tetragonal LiMnNbO4 (P4_322, No. 95) was studied in LAK, where its calculated bandgap energy equals 2.25 eV.
Within GW (G₀W₀@LDA), wurtzite magnesium telluride (P6_3mc, No. 186) is found to have a calculated bandgap energy of 3.42 eV. Experimentally, MgTe (P63mc) has a band gap of 3.49 eV (β, wurtzite, direct).
tetragonal Sr2ScNbO6 (I4/m, No. 87) (under uniaxial strain of +1.5% in the [100] direction) was studied in PBEsol (remark: doubtful), where its hole effective mass (harmonic mean over directions) equals 2.135 m_0.
SbAlP2 (R3m) was studied in PET-OMAD-S (machine-learned potential), where its ΔH_f equals -0.04 eV per atom.
Within PBE, InGa2AlO6 (Cm) is found to have a ΔH_f of -2.12 eV per atom.
In (R-3m) was studied in PBEsol, where its mean atomic volume equals 25.9 Å3/atom. As measured, In (I4/mmm) has a volume of 25.49 Å³/atom (diffraction).
monoclinic ordered VSe0.5S0.5 (C2/m, No. 12) was studied in PW91 (remark: doubtful: it includes the strain energy of another functional's geometry), where its ΔH_f equals -0.71 eV per atom.
Within PET-MAD-S 1.6 (machine-learned potential), Ag2InScO4 (P-3m1) (+1% biaxial strain in the (0001) plane) is found to have a mean atomic volume of 14.5 Å3/atom.
orthorhombic TaSi (Cmmm, No. 65) was studied in PBEsol (remark: without LO-TO splitting), where its highest-frequency Γ mode without LO–TO splitting equals 397 cm-1.
trigonal LaBiIn2O6 (P-3m1, No. 164) was studied in PBEsol0, where its calculated direct band gap equals 4.339 eV.
orthorhombic FePtNi2 (Pmm2, No. 25) was studied in PBE, where its calculated bandgap energy equals 0.00 eV.
hexagonal Nb5C6 (P6_3/mcm, No. 193) was studied in PBEsol, where its density of states within about 0.4 eV of the Fermi energy equals 0.343 states/eV per atom.
Within PBE0@PBE, tetragonal Rb2TaNbO6 (P4/mmm, No. 123) (at the lattice parameters of K2TaNbO6) is found to have a calculated bandgap energy of 4.19 eV.
monoclinic Ti8Al4CN3 (P2/m, No. 10) (biaxially strained by +3% in the (001) plane) was studied in LDA (remark: doubtful: the average over energy may be far from the value at the Fermi level itself, and can even change the other way), where its density of states within about 0.4 eV of the Fermi energy equals 0.461 states/eV per atom.
tetragonal IrRuCo2 (P4/mmm, No. 123) was studied in PBE, where its ΔH_f equals 0.09 eV per atom.
Within PW91+U, CoF2 (P42/mnm) is found to have a net magnetization of 1.00 Bohr magnetons per atom.
Within r2SCAN, tetragonal CuAu (P4/mmm, No. 123) (at the lattice parameters of CuIn) is found to have a density of states within about 0.2 eV of the Fermi energy of 0.319 states/eV per atom.
trigonal ordered W0.5Mo0.5N (P3m1, No. 156) (P = 2 GPa) was studied in revPBE, where its density of states within about 0.2 eV of the Fermi energy equals 0.353 states/eV per atom.
Lu4PdGe8 (Pmm2) (at 5 GPa) was studied in PBEsol, where its mean atomic volume equals 18.1 Å3/atom.
Cd7Se2Te5 (R3m) was studied in PBE (remark: doubtful: the gap is so narrow that the bands may be inverted), where its hole effective mass (harmonic mean over directions) equals 0.126 m_0.
Within SevenNet-0 (machine-learned potential), CePdGa6 (P4/mmm) (-1% biaxial strain in the (100) plane) is found to have an E(ε) − E(0) of 0.904 meV/atom and an average in-plane stress (tensile positive) of -0.770 GPa.
Within PET-OMAD-S (machine-learned potential), La2NiZnSe6 (R-3) is found to have a mean atomic volume of 21.8 Å3/atom.
Within rSCAN, cubic Y3AlN4 (P-43m, No. 215) is found to have a calculated direct band gap of 1.028 eV.
trigonal PbGeBr6 (P312, No. 149) was studied in revPBE (remark: doubtful), where its effective mass of electrons equals 1.25 m_0.